We ran PBE on Sr$_3$ZnNb$_2$O$_9$ (strontium zinc niobium oxide) [P$\bar{3}$m1] and found that its volume is 13.3 Å³/atom.
In experiments on unstrained Cu2ZnSnSe4 (I-42m), the volume is 22.93 Å³/atom (diffraction). When Cu$_2$ZnSnSe$_4$ (copper zinc tin selenide) [I$\bar{4}$2m] (+0.75% isotropic strain within the (100) plane) is calculated with PET-OMat-S+D3(BJ) (machine-learned potential), the volume is 23.0 Å³/atom.
We ran PBEsol on Mn2PBr [R-3m] (remark: not the ground state) and found that its volume is 16.3 Å³/atom.
We ran MACE-MPA-0 (machine-learned potential) on GeSi3C3Sn [P3m1] (-1% uniaxial strain along [1-100]) (remark: doubtful: it relaxed to a cell whose proportions differ from the given one's by over 8%) and found that its volume is 14.2 Å³/atom.
We ran PBE+D3(BJ) on YLiPCl [R3m] and found that its volume is 21.2 Å³/atom.
We ran PET-OMAD-S (machine-learned potential) on TiSiC$_2$ [R3m] and found that its volume is 12.2 Å³/atom.
When wurtzite SiGe [P63mc] (-1.5% uniaxial strain along [11-20]) is calculated with PET-OMAD-S (machine-learned potential), the volume is 21.0 Å³/atom.
In experiments on AlLaO3 (R-3c) at ambient pressure, the volume is 10.85 Å³/atom (diffraction). We ran r2SCAN on rhombohedral AlLaO$_3$ [R$\bar{3}$c] (2 GPa) and found that its volume is 10.8 Å³/atom.
As measured, unstrained Cu2GeSe3 (Cc) has a volume of 21.48 Å³/atom (293 K, diffraction). We ran r2SCAN on orthorhombic Cu$_2$GeSe$_3$ [Imm2] (-1% isotropic strain within the (001) plane) and found that its volume is 21.4 Å³/atom.
When ZrSiN$_2$O [Cc] is calculated with SevenNet-l3i5 (machine-learned potential), the volume is 15.7 Å³/atom.
We ran PBEsol on ordered Hf$_{0.25}$Zr$_{0.75}$O$_2$ [I$\bar{4}$2m] (3 GPa) and found that its volume is 10.9 Å³/atom.
We ran rev-vdW-DF2 on SnZrWSe$_6$ (tin zirconium tungsten selenide) [P3m1] and found that its volume is 23.8 Å³/atom.